Computed values

Crystal  Symmetry  System  Functional  Atomic volume [Å3/atom]  experimental value
Fr<sub>3</sub>ScF<sub>6</sub>  I4/m  -  PET-MAD-S 1.6+D3(BJ) (machine-learned potential)  24  -
La<sub>2</sub>Au<sub>4</sub>ZnCd<sub>3</sub>  C222  -  r²SCAN  23  -
ScRh<sub>2</sub>Si<sub>2</sub>  Fmmm  -  r²SCAN  15  -
MoB3  R-3m  -  CHGNet 0.3.0 (machine-learned potential)  9  -
Ag<sub>2</sub>CdSiTe<sub>4</sub>  I-42m  -  GGA-PBEsol  31  -
Y<sub>3</sub>NiIn<sub>2</sub>Al<sub>3</sub>  P-62m  -  r2SCAN+rVV10  21  -
Li<sub>2</sub>O  Fm-3m  uniaxial strain ∥ [001]: +1%  WC  8  unstrained Li2O (Fm-3m): volume = 8.23 Å³/atom (diffraction)
ordered In₀.₂₅Ga₀.₂₅Al₀.₅N  I4̄2m, #121  (001)-plane biaxial strain: +1.2%  GGA-PBEsol  12  -
BaSrAsBr  R3m  -  PBEsol+D3(BJ)  33  -
ZrTi<sub>2</sub>Ru  P4/mmm  -  GGA-PBEsol  17  -
CoMn<sub>7</sub>  Fm-3m  -  PET-OMat-S (machine-learned potential)  11  -
SrCaGe<sub>2</sub>Se<sub>4</sub>  P2/m  (001) plane strained biaxially by -2.4%  WC  25  -
BaCaLi<sub>2</sub>P<sub>2</sub>  P-3m1  -  GGA-PBEsol  21  -
RePd2PtO6  Cmmm  -  GGA-PBEsol  11  -
ScIn2N3  P-3m1  -  SevenNet-0 (machine-learned potential)  13  -
Hf<sub>4</sub>Fe  I4/m  pressure: 6 GPa  r²SCAN  19  -